First-principles data

formula, space group, system, method, remark, highest optical phonon frequency at Γ [1/cm], experiment
Tl₃SbS₃, "R3m, no. 160", +1.5% uniaxial strain along [11-20], r²SCAN, without LO-TO splitting, 323, "unstrained Tl3SbS3 (R3m): highest zone-centre phonon = 326 cm⁻¹ (powder, 77 K, infrared absorption)"
In₄AlP₃Sb₂, "Cm, no. 8", -, GGA-PBEsol, without LO-TO splitting, 396, -
BaAl₄, "I4/mmm, no. 139", at 6 GPa, PET-OMat-S (machine-learned potential), without LO-TO splitting, 365, -
Mg₄PBr₅, "P6̄2m, no. 189", -, GGA-PBE, without LO-TO splitting, 370, -
Sn₃S₅Se, "P3m1, no. 156", -, PET-OMat-S+D3(BJ) (machine-learned potential), without LO-TO splitting, 350, -
WMoS₄, -, "free-standing 2D crystal, +4% biaxial strain in its plane", LDA, without LO-TO splitting, 444, -
2H delafossite copper aluminum oxide, -, "+2.4% biaxial strain in the (0001) plane, other dimensions held", PBEsol+D3(BJ), without LO-TO splitting, 816, "unstrained CuAlO2 (rhombohedral delafossite, R-3m): highest zone-centre phonon = 767.2 cm⁻¹ (Raman spectroscopy)"
NaKCl₂, "R3̄m, no. 166", on the lattice of NaAgCl2, GGA-PBE, without LO-TO splitting, 218, -
monoclinic InSe, C2/m, -, r²SCAN+D3(BJ), without LO-TO splitting, 222, "InSe (γ (3R), R3m): highest zone-centre phonon = 225 cm⁻¹ (single crystal, A1 nonpolar mode, Raman scattering)"
NiAs-type nickel antimonide, -, +2% uniaxial strain along [0001], LDA, without LO-TO splitting, 245, -
α-tin, "Fd3̄m, no. 227", -, SevenNet-0 (machine-learned potential), without LO-TO splitting, 155, "Sn (diamond cubic (alpha-Sn), Fd-3m): highest zone-centre phonon = 198 cm⁻¹ (film, 300 K, Raman spectroscopy)"
selenium, "P3₁21, no. 152", -, optB88-vdW, without LO-TO splitting, 196, "highest zone-centre phonon = 237 cm⁻¹ (trigonal selenium, single crystal, A1, Raman)"
Mg₃Fe₃As₄, "P4̄3m, no. 215", -, PET-OMat-S (machine-learned potential), not the ground state; without LO-TO splitting, 292, -
fluorite-type platinum dialuminide, -, +1% biaxial strain in the (001) plane, GGA-PBEsol, without LO-TO splitting, 308, -
Sr₂H₂ClBr, "P4mm, no. 99", -, PET-OMAD-S (machine-learned potential), without LO-TO splitting, 945, -
SnSi₂Ge₃, "I4̄m2, no. 119", -, MACE-MPA-0 (machine-learned potential), without LO-TO splitting, 304, -
Co₂Al₁₃Pb, "Amm2, no. 38", -, PET-OMat-S (machine-learned potential), without LO-TO splitting, 359, -
NaLiNbO₂, "P3m1, no. 156", -, MACE-MPA-0 (machine-learned potential), without LO-TO splitting, 479, -
WHfSi₂O₈, "Imm2, no. 44", -, SevenNet-0+D3(BJ) (machine-learned potential), without LO-TO splitting, 863, -
Mg2GeSiN4, Pc, -, GGA-PBEsol, without LO-TO splitting, 874, -
Fe3Al, Fm-3m, at 2.5 GPa, GGA-PBEsol, without LO-TO splitting, 376, -
YIn2N3, P-3m1, -, LDA, without LO-TO splitting, 577, -
AgO, P42/mmc, +0.8% biaxial strain in the (001) plane, GGA-PBE, without LO-TO splitting, 441, -
Na₃CaYSe₄, "P4̄3m, no. 215", -, PET-OMat-S (machine-learned potential), without LO-TO splitting, 254, -
B₂Al₄NAs₅, "P3m1, no. 156", -, PET-MAD-S 1.6 (machine-learned potential), without LO-TO splitting, 784, -
SnSSe, "P6₃mc, no. 186", -1.5% biaxial strain in the (0001) plane, PBE+D3(BJ), without LO-TO splitting, 328, -
ScAgSTe, Pmm2, -, GGA-PBEsol, without LO-TO splitting, 317, -
Sn₂SSe, "P4/mmm, no. 123", +1.6% uniaxial strain along [100], GGA-PBEsol, without LO-TO splitting, 98, -
SnGe₃, "P6₃mc, no. 186", "+1% biaxial strain in the (0001) plane, other dimensions held", GGA-PBEsol, without LO-TO splitting, 252, -
PbHgS₂, "R3m, no. 160", -, r²SCAN+rVV10, without LO-TO splitting, 316, -
BaSrZr2O6, Fm-3m, -, MACE-MPA-0 (machine-learned potential), without LO-TO splitting, 780, -
rocksalt zirconium carbide, -, at 5 GPa, PET-MAD-S 1.6 (machine-learned potential), without LO-TO splitting, 411, "ZrC (Fm-3m) at ambient pressure: zone-centre TO phonon = 13 THz (zone-centre optical mode, TO and LO not distinguished)"